DFT results

minrecordite CaZnC₂O₆; r²SCAN; calculated smallest valence-to-conduction band gap at the same k-point: 5.644 eV
cubic zirconium niobium carbide (ZrNb₃C₄) (Pm3̄m); PBE (remark: doubtful: it includes the strain energy of another functional's geometry); mixing energy relative to ZrC and NbC in the Fm3̄m structure: -2.720 meV per atom
3C-silicon carbide (F4̄3m), sheared by +3.6% between the [001] and [110] axes; Vashishta (force field); total energy per atom referenced to zero strain: 5.718 meV per atom; shear stress τ: 4.907 GPa
InAlN2 (P3m1); PBEsol on HSE06 bands + spin-orbit coupling; isotropic average of the electron mobility at T = 300 K: 898.3 cm² V⁻¹ s⁻¹; electron mobility (⊥ c, 300 K): 863.6 cm² V⁻¹ s⁻¹; μe along c at 300 K: 967.6 cm² V⁻¹ s⁻¹; isotropically averaged hole mobility (T = 300 K): 34.57 cm² V⁻¹ s⁻¹; μh,ab (300 K): 44.15 cm² V⁻¹ s⁻¹; μh along c at 300 K: 15.42 cm² V⁻¹ s⁻¹
L12 YIn₃, -4.5% (001) biaxial strain; PBEsol; electron-phonon resistivity at 300 K: 12.4 uOhm cm [observed: unstrained YIn3 (Pm-3m): resistivity 8 μΩ cm (single crystal, 295 K, four-wire resistance)]
ZnTe (F-43m), +0.5% biaxial strain in the (001) plane; PBEsol; bulk elastic modulus: 51 GPa [observed: unstrained ZnTe (F-43m): bulk modulus 51 GPa]
zinc-blende GaN (F-43m); PBEsol; bulk elastic modulus: 188 GPa [observed: GaN (hexagonal, P63mc): bulk modulus 188 GPa]
gamma-MoC (P-6m2), +0.75% uniaxial strain along [11-20]; PBEsol; mean atomic volume: 10.2 Å3/atom
rock-salt CaSe (Fm-3m); HSE06@PBE; calculated smallest valence-to-conduction band gap at the same k-point: 4.122 eV [observed: smallest direct gap 4.9 eV]
sphalerite (zinc sulfide), -1.5% (001) biaxial strain; PBEsol; crystallographic density Dx: 4.258 g cm⁻³; nearest-neighbor distance averaged over all atoms: 2.311 angstrom; shortest S nearest-neighbour distance: 2.311 angstrom; longest center-to-vertex distance in the S coordination polyhedron: 2.311 angstrom; lattice strain Δd/d0 of the (001) planes: 1.803 % [observed: unstrained ZnS (β, F-43m): density 4.09 g/cm³ (300 K)]
wurtzite indium nitride (P6₃mc); r2SCANh; calculated bandgap energy: 0.70 eV [observed: band gap 0.7 eV (approximate)]
cubic ordered CsI₀.₇₅Br₀.₂₅ (Im3̄m); HSE06@PBE; calculated bandgap energy: 4.95 eV